Calculated properties

InAlAsSb (R3m, No. 160); WC; volume per atom: 28.5 Å3/atom
Ga6N5P (Cm, No. 8), +1.5% uniaxial strain along [010]; GFN1-xTB (tight binding); volume per atom: 14.7 Å3/atom
Ge2VPS5 (P3m1); rVV10; net magnetization: 0.20 μB per atom
TaNbP2 (P4/mmm, No. 123); PET-OMAD-S (machine-learned potential); second-order elastic constant C44: 27.13 GPa; νH: 0.365; longitudinal sound speed in the polycrystalline material: 5.471 km/s; transverse elastic wave velocity in the polycrystal: 2.524 km/s; Debye characteristic temperature from elastic data: 337.1 K
Y2Al2GeSi (C2/m, No. 12), +3% biaxial strain in the (100) plane; PBE; volume per atom: 21.1 Å3/atom
Pb2SnTiO6 (Fm-3m, No. 225), -2.25% biaxial strain in the (001) plane, other dimensions held; PBEsol; electron band mass: 0.26 m_0
Sr2FeTaO6 (P4/mmm, No. 123), +0.8% uniaxial strain along [100]; r2SCAN; volume per atom: 12.8 Å3/atom [experiment: unstrained Sr2FeTaO6 (P21/c): volume 12.57 Å³/atom (diffraction)]
SnSSe, 2D form; MS2; calculated energy band gap: 1.15 eV